Simulation summary

According to PBE, the point defect B_Si in HfSiO4 in F-43m, No. 216 (1 out of 4) has a lattice constant a of 8.143 Å, an average distance from the dopant site to its 4 nearest neighbors of 1.469 Å and a volume change per atom of -3.640 %.

According to r2SCAN, the point defect In_Cd (site 2 of 4) in ordered CdSe0.75Te0.25 in P3m1, No. 156 (1 out of 16) has a lattice constant a of 4.426 Å, a lattice parameter c of 14.52 Å, an average distance from the dopant site to its 4 nearest neighbors of 2.786 Å and a volume change per atom of 1.109 %.

According to PBEsol, Ge substituting for In in YSc2InN4 in I-4m2 (under -0.75% of biaxial strain in the (001) plane, 1 in 5) has a lattice constant a of 4.591 Å, a lattice parameter c of 9.266 Å, an average distance from the dopant site to its 6 nearest neighbors of 2.256 Å and a volume change per atom of -0.149 %.

At the PBEsol level, ordered In0.5Al0.5N in P3m1, No. 156 shows a lattice constant a of 3.312 Å and a lattice parameter c of 16.30 Å.

According to PBE+D3(BJ), the point defect F_O in Ge2CO2 in I-4m2, No. 119 (at a (001) biaxial strain of -0.5% (ordered structure's axes), site fraction 1/10) has a lattice constant a of 3.115 Å, a lattice parameter c of 12.89 Å, an average distance from the dopant site to its 2 nearest neighbors of 1.976 Å and a volume change per atom of 2.166 %.

At the PBEsol level, the point defect Be_Al in ordered Ga0.75Al0.25As0.25P0.5Sb0.25 in Aem2, No. 39 (1 out of 4) shows a lattice constant a of 7.992 Å, a b-axis lattice constant of 7.815 Å, a lattice parameter c of 11.38 Å, an average distance from the dopant site to its 4 nearest neighbors of 2.240 Å and a volume change per atom of -2.154 %.

According to PBEsol, the point defect Si_Al (site 1 of 4) in CuAl7 in C2/m, No. 12 (1 out of 21) has a lattice constant a of 12.08 Å, a b-axis lattice constant of 2.806 Å, a lattice parameter c of 9.268 Å, an average distance from the dopant site to its 12 nearest neighbors of 2.778 Å and a volume change per atom of -0.799 %.

According to r2SCAN, Li2AuGa in F-43m, No. 216 has a lattice constant a of 6.162 Å. Experimentally, Li2AuGa (F-43m) has a = 6.188 Å.

At the PBE+D3(BJ) level, the point defect Sc_W (site 2 of 2) in W3HfS8 in P-6m2, No. 187 (1 out of 9) shows a lattice constant a of 3.275 Å, a lattice parameter c of 23.99 Å, an average distance from the dopant site to its 6 nearest neighbors of 2.541 Å and a volume change per atom of 1.729 %.

At the r2SCAN level, In substituting for Te in vacancy-ordered double perovskite Cs2TeCl6 in Fm-3m (1 in 4) shows a lattice constant a of 10.53 Å, an average distance from the dopant site to its 6 nearest neighbors of 2.538 Å and a volume change per atom of -1.374 %.

According to PBEsol, the point defect Sn_Al in ordered In0.5Ga0.25Al0.25P in P3m1, No. 156 (1 out of 4) has a lattice constant a of 4.031 Å, a lattice parameter c of 13.18 Å, an average distance from the dopant site to its 4 nearest neighbors of 2.575 Å and a volume change per atom of 1.947 %.

According to PBE, the point defect Cl_Te in SnPbSTe in R3m, No. 160 (7.69% Cl doping) has a lattice constant a of 4.390 Å, a lattice parameter c of 21.55 Å, an average distance from the dopant site to its 6 nearest neighbors of 3.271 Å and a volume change per atom of -0.309 %.